Calculated properties

## 4Hc-tantalum diselenide, 2D slab, 2-layer-thick film
PBE+D3(BJ) results
cleavage energy E_cl: 0.58 J/m2

## monoclinic Sn2S3Se in Pm, No. 6
PBE+D3(BJ) results
computed band gap: 0.96 eV

## Hf3Zr3C2N2 in P1, neutral N interstitial, 30-atom cell
LDA results
electronic DOS in a window of about ±0.4 eV centered on the Fermi energy: 0.392 states/eV per atom

## MoSeTe, neutral tellurium vacancy (VTe) in a sheet, 36-atom supercell, elemental reference states
LDA results
remark: doubtful: it includes the strain energy of another functional's geometry
energy of formation: 1.96 eV

## TaSi2C3 in P3m1, (11-20) surface, 6.3 Å film
PBEsol results
E_surf: 2.25 J/m2

## monoclinic CuAl7 in C2/m, No. 12, neutral aluminum vacancy (VAl) (site 4 of 4), 24-atom simulation cell, Al-rich chemical potentials
PBEsol results
energy of formation: 0.81 eV

## monoclinic AlGa3O6 in Cm, No. 8
PBEsol results
mean interatomic distance between aluminum and its 4 nearest neighbouring atoms: 1.900 Å
mean interatomic distance between gallium and its 4 nearest neighbouring atoms: 1.884 Å

## hexagonal InS (indium monosulfide) in P6_3/mmc, No. 194, 2D slab, 1L
PBE+D3(BJ) results
ionisation energy: 6.41 eV

## cubic BaCaSn2O6 in Fm-3m, No. 225
rigid-ion Morse (force field) results
volume per atom: 13.5 Å³/atom

## rhombohedral SnCdTe2 in R-3m, No. 166
optB86b-vdW results
electronic DOS in a window of about ±0.2 eV centered on the Fermi energy: 0.259 states/eV per atom
mean carrier speed at the Fermi energy: 5.774 10⁵ m/s

## monoclinic InGaO3
TPSS results
remark: doubtful: it includes the strain energy of another functional's geometry
enthalpy of formation: -1.78 eV atom⁻¹

## half-Heusler zirconium nickel tin in F-43m, No. 216
PBE results
computed band gap: 0.51 eV
experiment: band gap 0.45 eV (half-Heusler, single crystal, optical reflectivity with Kramers-Kronig analysis)